| Formula | Symmetry | Case | Method | Remark | Result | expt. |
|---|---|---|---|---|---|---|
| trigonal Pb₆SeTe₅ | P3̄m1 | uniaxially strained by +1% along [112̄0] | LAK | doubtful | orientationally averaged effective hole mass (harmonic average) 0.135 m_0 | - |
| tetragonal WSe₃ | P4/ncc | (001) biaxial strain, ε = -2% | GFN1-xTB (tight binding) | - | orientationally averaged effective hole mass (harmonic average) 1.133 m_0; strain energy per atom 6.427 meV atom⁻¹; average of the two in-plane principal stresses (tension taken as positive) -1.950 GPa | - |
| hexagonal CdZn₂Te₃ | P6₃mc | - | DFT (r2SCAN) | - | orientationally averaged effective hole mass (harmonic average) 0.282 m_0 | - |
| MgZnO2 | Pm | - | AM05 | doubtful | orientationally averaged effective hole mass (harmonic average) 0.789 m_0 | - |
| matlockite-type SrFCl | - | (001) biaxial strain, ε = -2.4% | DFT (r2SCAN) | - | orientationally averaged effective hole mass (harmonic average) 1.524 m_0 | - |
| cubic CsPbBr₃ | Pm3̄m | - | WC | - | orientationally averaged effective hole mass (harmonic average) 0.139 m_0 | CsPbBr3 (Pnma): hole mass 0.24 m_e (single crystal, angle-resolved photoelectron spectroscopy) |
| cubic GaB₃P₄ | P4̄3m | - | TPSS | - | orientationally averaged effective hole mass (harmonic average) 0.248 m_0 | - |
| Sb₂Se₂Te | - | 2D sheet | DFT (r2SCAN) | - | orientationally averaged effective hole mass (harmonic average) 0.458 m_0 | - |